Computed values

With PBEsol, we obtain for Nb2MgS4 (Pnnm) (remark: doubtful) an average electron effective mass of 0.54 m0.
With SevenNet-l3i5+D3(BJ) (machine-learned potential), we obtain for Ga2ZnGeO6 (R3) an elastic tensor component C44 of 57.70 GPa, a ν_VRH of 0.331, a polycrystalline longitudinal sound velocity of 6.893 km s⁻¹, a polycrystalline transverse sound velocity of 3.462 km s⁻¹ and a Debye temperature from elastic constants of 536.7 K.
With HISS, we obtain for ordered Hf0.5Zr0.5Cr2 (P-3m1) a volume per atom of 14.5 Å³/atom.
Calculations on CuAgSrBaO4 (Pmmm) (+3.6% shear strain between [100] and [001]) with PBEsol yield a mean density of states in a window of roughly ±0.2 eV centred on E_F of 0.176 states/eV per atom, an elastic strain energy of 2.462 meV/atom and a shear component of the stress tensor of 1.501 GPa.
With r²SCAN, we obtain for PtRu2W (Amm2) (-3% biaxial strain in the (001) plane) a mean density of states in a window of roughly ±0.2 eV centred on E_F of 0.672 states/eV per atom, an elastic strain energy of 43.51 meV/atom and a ⟨σ_∥⟩ (tension positive) of -16.78 GPa.
With PET-OMat-S (machine-learned potential), we obtain for Ba2SrCoSe6 (Fm-3m) a heat of formation of -1.02 eV per atom.
Calculations on Ga3InNSb3 (P3m1) with SevenNet-0 (machine-learned potential) yield a volume per atom of 27.0 Å³/atom.
With r2SCAN+D3(BJ), we obtain for C4H8N10S8 (P-1) a volumetric mass density of 1.857 g/cm³, an average distance from each atom to its closest neighbor of 1.319 Å, an a-axis lattice constant of 6.385 Å, a unit cell dimension b of 7.795 Å, a c lattice constant of 9.190 Å and an average distance from the S site to its first coordination shell of 1.673 Å.
With MS2, we obtain for GaCoMn2 (P4/mmm) a mean density of states in a window of roughly ±0.2 eV centred on E_F of 0.320 states/eV per atom, an average Fermi velocity of 3.479 10⁵ m/s, a spin polarization ratio near the Fermi energy of -21.72 % and a max. atomic spin moment m_s of 3.175 μB.
Calculations on BaSn3O4 (P-62c) with DD-PBE0 yield a theoretical smallest valence-to-conduction band gap at the same k-point of 2.741 eV.
Calculations on Y2FeC (Immm) (spins alternating (001) planes) with LDA yield a mean density of states in a window of roughly ±0.4 eV centred on E_F of 0.923 states/eV per atom and a max. atomic spin moment m_s of 0.407 μB.
Calculations on Nb2TaTi3GeSi2 (Amm2) with LAK (remark: doubtful: it includes the strain energy of another functional's geometry) yield a heat of formation of -0.62 eV per atom.
Calculations on C10H15N3S8 (P1) with revTPSS (remark: doubtful) yield an average electron effective mass of 3.49 m0.
With N12-SX, we obtain for Ba5SSe4 (Immm) a theoretical energy band gap of 2.97 eV.
Calculations on Sr4CdS5 (I4/m) with PET-MAD-S 1.6 (machine-learned potential) yield a heat of formation of -2.12 eV per atom.
With SevenNet-0+D3(BJ) (machine-learned potential), we obtain for ordered Mg0.4Zn0.6Te (Imm2) a volume per atom of 30.0 Å³/atom.
Calculations on UAs2 (Pnma) (+1.2% biaxial strain in the (100) plane) with PBEsol yield a theoretical energy band gap of 0.00 eV. Measurements on unstrained UAs2 (P4/nmm) find a band gap of 0 eV (a metal, no gap).
With r²SCAN, we obtain for FeNi2Nb (P4/mmm) (remark: doubtful: the cell is unstable against strain in DFT) an elastic tensor component C11 of 181.8 GPa, an elastic tensor component C12 of 248.2 GPa, an elastic tensor component C13 of 147.2 GPa, an elastic tensor component C33 of 285.9 GPa and an elastic tensor component C44 of 49.74 GPa.
With r²SCAN, we obtain for CoSr2N2O8 (C2/m) (at 8 GPa) (remark: doubtful: the cells may be in different spin or electronic states, so their differences needn't come from the stated change) a d_max from O to its first coordination shell of 1.426 Å and a volumetric strain of -9.110 %.
With rigid-ion Morse (force field), we obtain for 2H-CuScO2 (-0.75% uniaxial strain along [0001]) an elastic strain energy of 1.063 meV/atom and a σ (uniaxial, tension positive) of -3.594 GPa.
Calculations on Cd2InSbO6 (R3) with r²SCAN yield a volume per atom of 12.6 Å³/atom.
Calculations on Al7P2As3Sb2 (Cm) with PET-OMat-S (machine-learned potential) yield a heat of formation of -0.39 eV per atom.
Calculations on Sn2LuLa2 (Immm) (on the lattice of La2ScSn2) with HSE06 yield a Debye temperature from elastic constants of 253.3 K.
With PBEsol, we obtain for PbAg2Se3 (Cmc21) a volumetric mass density of 6.528 g/cm³, an average distance from each atom to its closest neighbor of 2.594 Å, an a-axis lattice constant of 12.93 Å, a unit cell dimension b of 7.372 Å, a c lattice constant of 7.042 Å and a ⟨d⟩ from the Pb site to its 4 NNs of 2.710 Å.
Calculations on SnHgSe (P21/m) (on the lattice of HgGeSe) with MGGAC yield a theoretical energy band gap of 0.00 eV.
Calculations on Ga4Pd4La3 (Immm) (on the lattice of La3Pd4Si4) with optB88-vdW yield a mean density of states in a window of roughly ±0.4 eV centred on E_F of 0.748 states/eV per atom.
With LDA, we obtain for Ta2IrO6 (P-3m1) a mean density of states in a window of roughly ±0.2 eV centred on E_F of 0.502 states/eV per atom.
Calculations on SnNbHfS6 (Cm) with HSE06+D3(BJ) (remark: doubtful: it includes the strain energy of another functional's geometry) yield a heat of formation of -1.15 eV per atom.
Calculations on Ga3InCo4La2 (P-4m2) with MACE-MPA-0 (machine-learned potential) yield a volume per atom of 18.2 Å³/atom.
Calculations on SnTaTi2 (P42/mmc) with HSE06 yield a mean density of states in a window of roughly ±0.4 eV centred on E_F of 1.129 states/eV per atom.
Calculations on CsCl-type AuTi (at 7.5 GPa) with r2SCAN+rVV10 yield a volume per atom of 16.4 Å³/atom. In experiments on AuTi (Pm-3m) at ambient pressure, the volume is 17.23 Å³/atom (diffraction).
Calculations on V2NiCoSb4 (P-3m1) with r²SCAN yield a volumetric mass density of 8.059 g/cm³, an average distance from each atom to its closest neighbor of 2.586 Å, an a-axis lattice constant of 3.754 Å, a c lattice constant of 11.93 Å and a ⟨d⟩ from the Sb site to its 6 NNs of 2.634 Å.